Lattice constant c: calculated and measured

AgAsSe2 (R-3m). Calculations give 19.27 Å with MS2, 19.77 Å with PBE0, 19.6 Å with DFT-r2SCAN, 19.74 Å with DFT-HSE06, 19.25 Å with PBE+D3, 18.76 Å with DFT (LDA), 19.05 Å with DFT-PBEsol and 19.67 Å with DFT-PBE. Experiment gives 20.376 Å (diffraction).

scheelite-type BaWO4. Calculations give 12.9 Å with DFT-PBE, 12.68 Å with AM05, 12.72 Å with DFT-HSE06, 12.81 Å with PBE+U, 12.71 Å with PBE0, 12.79 Å with revPBE+D3, 12.28 Å with DFT (LDA) and 12.53 Å with DFT-PBEsol. Experiment gives 12.689 Å (tetragonal), 12.7 Å (tetragonal), 12.715 Å (tetragonal) and 12.708 Å (X-ray powder diffraction).

Y2Zn17 (R-3m). Calculations give 13.15 Å with DFT-PBE, 12.95 Å with DFT-r2SCAN and 12.88 Å with DFT-PBEsol. In the lab it is 13.141 Å (diffraction) and 13.139 Å (single crystal, single-crystal diffraction).

CeCuSn (P63mc). Calculations give 7.302 Å with DFT-PBEsol. Experiment gives 7.858 Å (NdPtSb type (low-temperature alpha), Guinier powder X-ray diffraction) and 7.865 Å (polycrystal, powder X-ray diffraction).

CeCuGe (P63/mmc). Calculations give 7.712 Å with DFT-PBEsol. Experiment gives 7.933 Å (diffraction), 7.919 Å (diffraction), 7.889 Å (diffraction) and 7.952 Å (polycrystal, powder X-ray diffraction).

tetragonal K2SnCl6 (P4/mnc). Calculations give 10.32 Å with DFT-r2SCAN, 10.52 Å with DFT-PBE and 10.26 Å with DFT-PBEsol. Measurements give 9.978 Å (diffraction).

Zr3Si (P42/n). Calculations give 5.444 Å with DFT-r2SCAN. Experiment gives 5.45 Å.

ScPtSn (P-62m). Calculations give 3.715 Å with DFT-r2SCAN. Experiment gives 3.62 Å (Fe2P type).

6R-PbI2 (R-3m). Calculations give 21.29 Å with rev-vdW-DF2, 21.16 Å with PBE+D3(BJ), 21.32 Å with r²SCAN+rVV10 and 21.11 Å with rVV10. Experiment gives 20.937 Å (diffraction).

M-Nb2O5. Calculations give 3.786 Å with DFT-HSE06 and 3.802 Å with DFT-r2SCAN. Experiment gives 3.84 Å (M, 298 K) and 3.832 Å (M, X-ray powder diffraction).

Sc2Fe3Si (P63/mmc). Calculations give 7.877 Å with DFT-PBE, 8.06 Å with DFT-r2SCAN and 7.791 Å with DFT-PBEsol. In the lab it is 8.079 Å (Mg2Cu3Si type, X-ray diffraction).

KCuC2 (P42/mmc). Calculations give 7.798 Å with DFT-HSE06 and 7.544 Å with DFT-r2SCAN. In the lab it is 7.622 Å (X-ray powder diffraction).

AgFeO2 (R-3m). Calculations give 18.84 Å with DFT-PBEsol. In the lab it is 18.6 Å (CsCl2I type).

Be4B (P4/nmm). Calculations give 7.05 Å with revPBE, 7.005 Å with DFT-HSE06, 7 Å with DFT-PBE, 7.005 Å with PBE0, 6.978 Å with DFT-PBEsol, 6.979 Å with rVV10, 6.998 Å with B3LYP and 6.997 Å with r²SCAN+rVV10. Experiment gives 7.06 Å (295 K) and 7.05 Å (diffraction).

rhombohedral Y2Fe17 (R-3m). Calculations give 12.34 Å with DFT-r2SCAN. Experiment gives 12.45 Å ((R) rhombohedral) and 12.41 Å (Th2Zn17 type).

YCo2Ge2 (I4/mmm). Calculations give 10.08 Å with DFT-r2SCAN and 10.02 Å with DFT-PBEsol. Experiment gives 10.06 Å (ThCr2Si2-type tetragonal, 300 K, powder x-ray diffraction).